DFT results

| Formula | Symmetry | System | Theory | Remark | Result | experiment |
|---|---|---|---|---|---|---|
| PdSi | P2₁3, no. 198 | - | LDA | - | formation energy from the elements -0.45 eV/atom | PdSi (Pnma): formation enthalpy = -57.7 kJ/mol (298 K) |
| In₂GaAlO₆ | R3, no. 146 | +1.5% biaxial strain in the (11-20) plane | PBEsol | - | average volume per atom 11.1 Å³/atom | - |
| Pd2PSb2Cl | P21 | - | r2SCAN | - | average distance from the Cl site to its 4 nearest neighbors 2.743 Å | - |
| BaZrO₃ | P4mm, no. 99 | on the lattice of PbZrO3 | GW (G0W0 from PBE) | - | calculated lowest direct band-gap energy E_dir 4.831 eV | unstrained BaZrO3 (cubic perovskite, Pm-3m): smallest direct gap = 4.86 eV (UV-visible transmittance) |
| Ga3V3N8 | P-6 | - | r2SCAN | - | average volume per atom 12.9 Å³/atom | - |
| Co₂NiCu | R3m, no. 160 | +2.4% biaxial strain in the (10-10) plane | AM05 | - | net spin moment 0.92 Bohr magnetons per atom | - |
| rock-salt SrO | Fm-3m | - | B3LYP | - | calculated energy band gap 5.22 eV | band gap = 5.8 eV |
| Mo₄SSeTe₆ | P3m1, no. 156 | -0.8% biaxial strain in the (0001) plane | rev-vdW-DF2 | - | strain energy 1.722 meV per atom; direction-averaged in-plane stress σip (positive for tension) -1.387 GPa | - |
| ordered Sn₀.₁₂₅Ge₀.₈₇₅Se | Cm, no. 8 | - | r2SCAN | - | hole effective mass (harmonic mean over directions) 0.370 m0 | - |
| 4H-SiC | P6₃mc, no. 186 | +3% biaxial strain in the (0001) plane, other dimensions held | GFN1-xTB (tight binding) | - | calculated energy band gap 2.42 eV | unstrained SiC (4H, P63mc): band gap = 3.23 eV (indirect) |
| YSc2InN4 | I-4m2 | - | PET-MAD-S 1.6 (machine-learned potential) | - | formation energy from the elements -1.56 eV/atom | - |
| TaW₃C₂N₂ | Pmm2, no. 25 | -1% biaxial strain in the (001) plane | MACE-MPA-0 (machine-learned potential) | - | strain energy 4.454 meV per atom; direction-averaged in-plane stress σip (positive for tension) -6.968 GPa | - |
| ZrMoN₂ | P6̄m2, no. 187 | - | r2SCAN | without LO-TO splitting | highest Γ-point phonon frequency 604 cm^-1 | - |
| BaAl₂ZrO₆ | R32, no. 155 | - | SevenNet-0 (machine-learned potential) | - | formation energy from the elements -2.88 eV/atom | - |
| Sc₂InN₃ | C2/m, no. 12 | +0.75% uniaxial strain along [001] | PBEsol | - | calculated lowest direct band-gap energy E_dir 1.238 eV | - |
| CoPd | Pmm2, no. 25 | spins alternating (010) planes | PBEsol | - | crystal density 10.79 g cm⁻³; mean nearest-neighbour (NN) spacing 2.531 Å | - |
| Sr2HfNbO6 | P4/mmm | - | PBE | - | formation energy from the elements -3.10 eV/atom | - |
| AuO₂ | P4₂/mnm, no. 136 | - | PBEsol | - | density of states within about 0.2 eV of the Fermi energy 0.325 states/eV per atom | - |
| LiNbO3-type MgSiO₃ | - | -0.8% uniaxial strain along [1-100] | rigid-ion Morse (force field) | - | lowest q = 0 optical phonon frequency ν_opt (minus sign if imaginary) 202.8 cm^-1 | - |
| NiCu | P-3m1 | - | PBEsol | - | crystal density 9.363 g cm⁻³; mean nearest-neighbour (NN) spacing 2.458 Å; cell length a 2.474 Å; c 8.180 Å; average distance from the Cu site to its 12 nearest neighbors 2.496 Å | - |
| SnGeS2 | R-3m | - | PBEsol | - | isotropic shear modulus μ (Hill approximation) 41.17 GPa; aggregate Young's modulus Y (VRH) 102.2 GPa; C11 116.4 GPa; C12 28.43 GPa; C13 50.36 GPa; C33 103.3 GPa | - |
| Ru₃RhAl₄ | P4/mmm, no. 123 | P4/mmm order with 50% unlike pairs | LAK | doubtful | density of states within about 0.4 eV of the Fermi energy 0.516 states/eV per atom | - |
| Ti₃CoPd₂Ge₃ | Amm2, no. 38 | +0.75% shear strain between [010] and [001] | PBE | - | density of states within about 0.2 eV of the Fermi energy 0.778 states/eV per atom; strain energy 0.186 meV per atom; shear stress 0.533 GPa | - |
| NbTiN2 | P4/mmm | on the lattice of HfTiN2 | r2SCAN | - | C13 130.3 GPa; C33 561.9 GPa; C44 122.8 GPa; ν_VRH 0.266; longitudinal acoustic velocity (polycrystalline average) 8.495 km s⁻¹; shear sound speed (polycrystalline) 4.799 km s⁻¹ | - |